{"formula": "monoclinic Ca1 K1 Mo1 O8 Re1", "sg": "#13", "xc": "r2SCAN meta-GGA", "modulus of rigidity [GPa]": 25, "Young's modulus E [GPa]": 64}
{"formula": "β-GeTe", "xc": "r2SCAN meta-GGA", "modulus of rigidity [GPa]": 46, "Young's modulus E [GPa]": 106, "experimental value": "GeTe (R3m): shear modulus 20 GPa (resonant ultrasound spectroscopy at room temperature), Young's modulus 50.9 GPa (resonant ultrasound spectroscopy at room temperature)"}
{"formula": "tetragonal Ga2 Hg1 Sb4 Si1", "sg": "#121", "xc": "r2SCAN meta-GGA", "modulus of rigidity [GPa]": 30, "Young's modulus E [GPa]": 76}
{"formula": "MnF2", "sg": "C2/m", "xc": "r2SCAN+U", "modulus of rigidity [GPa]": 34.9, "Young's modulus E [GPa]": 93.4, "experimental value": "MnF2 (rutile, P42/mnm): shear modulus 29.99 GPa (293 K, Hill average of single-crystal constants, pulse ultrasonic)"}
{"formula": "rhombohedral C2 P1 Ta3", "sg": "#160", "xc": "r2SCAN meta-GGA", "modulus of rigidity [GPa]": 186, "Young's modulus E [GPa]": 459}
{"formula": "tetragonal Co1 Cu1 Ni6", "sg": "#123", "xc": "r2SCAN meta-GGA", "modulus of rigidity [GPa]": 99, "Young's modulus E [GPa]": 256}
{"formula": "trigonal La1 O6 Sb1 Si1", "sg": "#163", "xc": "r2SCAN meta-GGA", "modulus of rigidity [GPa]": 71, "Young's modulus E [GPa]": 186}
{"formula": "2H-VS₂", "sg": "#194", "xc": "r2SCAN+rVV10", "modulus of rigidity [GPa]": 29, "Young's modulus E [GPa]": 74}
{"formula": "monoclinic Se3 Sn4 Te1", "sg": "#6", "xc": "r2SCAN+rVV10", "modulus of rigidity [GPa]": 19, "Young's modulus E [GPa]": 47}
{"formula": "rhombohedral C1 S1 Sc2", "sg": "#166", "xc": "r2SCAN meta-GGA", "modulus of rigidity [GPa]": 98, "Young's modulus E [GPa]": 236}
{"formula": "LiSr2Ge3", "sg": "Fddd", "xc": "r2SCAN+rVV10", "modulus of rigidity [GPa]": 36, "Young's modulus E [GPa]": 85}
{"formula": "cubic Au3 Lu3 Sb4", "sg": "#220", "xc": "r2SCAN meta-GGA", "modulus of rigidity [GPa]": 41, "Young's modulus E [GPa]": 108}
{"formula": "tetragonal Li1 N4 Ti4", "sg": "#87", "xc": "r2SCAN meta-GGA", "modulus of rigidity [GPa]": 134, "Young's modulus E [GPa]": 325}
{"formula": "TeSeO4", "sg": "P21", "xc": "r2SCAN+rVV10", "modulus of rigidity [GPa]": 26, "Young's modulus E [GPa]": 63}
{"formula": "hexagonal La4 O13 Pb1 Si3", "sg": "#173", "xc": "r2SCAN meta-GGA", "modulus of rigidity [GPa]": 53, "Young's modulus E [GPa]": 140}
{"formula": "orthorhombic Cu1 Lu1", "sg": "#62", "xc": "r2SCAN+rVV10", "modulus of rigidity [GPa]": 31, "Young's modulus E [GPa]": 84}
{"formula": "TlFe2Te2", "sg": "Cmmm", "xc": "r2SCAN meta-GGA", "modulus of rigidity [GPa]": 17, "Young's modulus E [GPa]": 43}
{"formula": "monoclinic Ir2 Mg1 Rh1 Sb3 Ta1 V1", "sg": "#8", "xc": "r2SCAN meta-GGA", "modulus of rigidity [GPa]": 66, "Young's modulus E [GPa]": 175}
{"formula": "orthorhombic S4 Si1 Sr2", "sg": "#70", "xc": "r2SCAN+rVV10", "modulus of rigidity [GPa]": 12.7, "Young's modulus E [GPa]": 35}
{"formula": "NbWC2", "sg": "P-6m2", "xc": "r2SCAN meta-GGA", "modulus of rigidity [GPa]": 196, "Young's modulus E [GPa]": 491}
{"formula": "tetragonal Ca2 Lu1 N1 Sn1", "sg": "#123", "xc": "r2SCAN+rVV10", "modulus of rigidity [GPa]": 66, "Young's modulus E [GPa]": 155}
{"formula": "TiW3", "sg": "Fm-3m", "xc": "r2SCAN meta-GGA", "modulus of rigidity [GPa]": 89, "Young's modulus E [GPa]": 241}
{"formula": "orthorhombic As1 In1", "sg": "#55", "xc": "r2SCAN+rVV10", "modulus of rigidity [GPa]": 24, "Young's modulus E [GPa]": 63, "experimental value": "As1 In1 (F-43m): shear modulus 28 GPa, Young's modulus 74 GPa"}
{"formula": "CaTiTa3V2Co2Ru4Sb7", "sg": "R3m", "xc": "r2SCAN meta-GGA", "modulus of rigidity [GPa]": 60, "Young's modulus E [GPa]": 157}
{"formula": "tetragonal Ag1 Ca2 Cu2 La1 O6", "sg": "#123", "xc": "r2SCAN meta-GGA", "modulus of rigidity [GPa]": 50, "Young's modulus E [GPa]": 133}
{"formula": "orthorhombic Ba3 Mn7 O10", "sg": "#63", "xc": "r2SCAN+U", "modulus of rigidity [GPa]": 49, "Young's modulus E [GPa]": 128}
{"formula": "trigonal As8 Ba1 Ga2 K3 Mn6", "sg": "#164", "xc": "r2SCAN meta-GGA", "modulus of rigidity [GPa]": 27, "Young's modulus E [GPa]": 66}
{"formula": "hexagonal Cs2 O6 S2", "sg": "#186", "xc": "r2SCAN+rVV10", "modulus of rigidity [GPa]": 10, "Young's modulus E [GPa]": 26, "experimental value": "Cs2 O6 S2 (hexagonal): shear modulus 7.66 GPa (293 K, Hill average of single-crystal constants, optical)"}
{"formula": "hexagonal Al1 C2 Ti2", "sg": "#187", "xc": "r2SCAN meta-GGA", "modulus of rigidity [GPa]": 123, "Young's modulus E [GPa]": 302}
{"formula": "orthorhombic Co1 K1 Ni2 O6", "sg": "#63", "xc": "r2SCAN+U", "modulus of rigidity [GPa]": 40, "Young's modulus E [GPa]": 103}
{"formula": "Cu3HfO4", "sg": "C2/m", "xc": "r2SCAN meta-GGA", "modulus of rigidity [GPa]": 29, "Young's modulus E [GPa]": 80}
{"formula": "orthorhombic As1 F1 La1", "sg": "#64", "xc": "r2SCAN meta-GGA", "modulus of rigidity [GPa]": 24, "Young's modulus E [GPa]": 65}